formula & space group & system & method & result & experiment \\
\hline
trirutile magnesium tantalate & - & (001) in-plane biaxial strain of -4.5% & DSH & calculated E$_{g}$ (direct) 5.740 eV & unstrained MgTa2O6 (P42/mnm): band gap 4.28 eV (absorption edge in optical transmission) \\
Au$_{6}$Pd$_{2}$Cr & C2/m, no. 12 & - & DFT (PBEsol) & lattice parameter a 12.06 Å; b-axis length 3.965 Å; lattice parameter c 6.379 Å; density 16.59 g cm⁻³; average nearest-neighbour interatomic distance 2.788 Å; angle β between the conventional lattice vectors a and c 108.4 ° & - \\
Pd$_{2}$NiFe$_{9}$Mn$_{3}$ & Cm, no. 8 & using the Mn$_{3}$Fe$_{9}$Co$_{2}$Ni cell parameters & r2SCAN meta-GGA & density of states within about 0.4 eV of the Fermi energy 0.747 states/eV per atom; spin polarisation near the Fermi level -58.34 %; maximum site-projected spin moment 3.536 Bohr magnetons & - \\
W$_{3}$Sr$_{2}$O$_{8}$ & C2/m, no. 12 & - & r2SCAN meta-GGA & enthalpy of formation -2.42 eV/atom & - \\